First-principles data

compound, space group, functional, result, measured
AuCu3-type YIn3, "Pm-3m, no. 221", "phonons alone in r2SCAN, at 300 K", electron λ_mfp(300 K) 9.2 nm; intrinsic (phonon-limited) resistivity ρ at 300 K 13.45 μΩ-cm, "resistivity = 8 μΩ cm (single crystal, 295 K, four-wire resistance)"
monoclinic BaSrCeZrO6, "P21, no. 4", DFT-r2SCAN, ΔEf -3.49 eV/atom, -